{"formula": "PbCr3(BO3)4", "sg": "R32", "xc": "r²SCAN+U", "formation energy [eV/atom]": -2.38}
{"formula": "La-Rh-Au-Zn compound La2RhAu3Zn4", "sg": "No. 115", "xc": "DFT (r2SCAN)", "electrons per atom (filled shells, La 5d)": 2.3, "band centre from the Fermi level (filled shells, La 5d) [eV]": -2.59, "electrons per atom (filled shells, La 4f)": 0.2, "band centre from the Fermi level (filled shells, La 4f) [eV]": -1.95, "electrons per atom (filled shells, Rh 4d)": 8.7, "band centre from the Fermi level (filled shells, Rh 4d) [eV]": -2.12}
{"formula": "C12H14N4S2", "sg": "P-1", "xc": "r²SCAN+rVV10 shifted to the HSE06 gap", "refractive index at long wavelengths": 1.80, "electronic permittivity": 3.22, "refractive index at 589 nm": 1.84, "birefringence at long wavelengths": 0.411, "birefringence at 589 nm": 0.467, "Abbe number": 23}
{"formula": "KTl2TbBr6 (potassium thallium terbium bromide)", "sg": "No. 146", "xc": "r²SCAN+rVV10", "electron mass (in the ab plane) [m_e]": 2.5, "electron mass (along c) [m_e]": 1.1}
{"formula": "BaSr5Au4", "sg": "C2/m", "xc": "DFT (r2SCAN)", "remark": "metallic, and in good metals electrons carry most of the heat", "bulk over shear modulus": 2.71, "longitudinal sound speed [km/s]": 2.52, "transverse sound speed [km/s]": 1.26, "mean sound speed [km/s]": 1.41, "Debye temperature [K]": 129, "minimum lattice thermal conductivity [W/(m K)]": 0.27}
{"formula": "Hf3Ni4Bi2Sb2 (hafnium nickel bismuth antimonide)", "sg": "No. 121", "xc": "DFT (r2SCAN)", "bulk over shear modulus": 1.76, "longitudinal sound speed [km/s]": 4.38, "transverse sound speed [km/s]": 2.49, "mean sound speed [km/s]": 2.77, "Debye temperature [K]": 301, "minimum lattice thermal conductivity [W/(m K)]": 0.70}
{"formula": "AlB2-type CaSi2", "sg": "P6/mmm", "xc": "DFT (r2SCAN)", "mean Bader charge (Ca) [e]": 1.35, "mean Bader charge (Si) [e]": -0.67}
{"formula": "ordered InSb0.5As0.5", "sg": "No. 122", "experimental value": "InSb0.5As0.5 (alloy, zinc blende, F-43m): band gap = 0.11 eV (film, 5 K, magneto-infrared transmission)", "xc": "hybrid DFT (HSE06)", "theoretical least direct gap [eV]": 0.32, "theoretical band gap with spin-orbit coupling [eV]": 0.14, "theoretical least direct gap with spin-orbit coupling [eV]": 0.14}
{"formula": "SnAt2", "sg": "No. 186", "xc": "r²SCAN+rVV10", "distance to the next valence band [eV]": 0.75}
{"formula": "Ba-Rh compound BaRh2", "sg": "No. 227", "xc": "DFT (r2SCAN)", "site moments (Rh) [μB]": 0.28}
{"formula": "Na2SrCeCl8", "sg": "P2/m", "xc": "r²SCAN+rVV10", "electrons per atom (filled shells, Ce 5d)": 2.0, "electrons per atom (filled shells, Ce 4f)": 1.0, "band centre from the valence band top (filled shells, Ce 4f) [eV]": -1.72, "electrons per atom (filled shells, Cl 3p)": 5.5, "band centre from the valence band top (filled shells, Cl 3p) [eV]": -1.70}
{"formula": "Sc-Mg compound Sc3Mg", "sg": "No. 123", "xc": "DFT (r2SCAN)", "unscreened plasma energy of free electrons [eV]": 2.73, "least unscreened plasma energy over polarisations [eV]": 2.45, "lowest plasmon [eV]": 4.86, "width of clear window above plasmon [eV]": 0.00, "plasmonic quality −ε1/ε2 at 633 nm": 0.29, "sunlight absorbed by an opaque piece [%]": 43}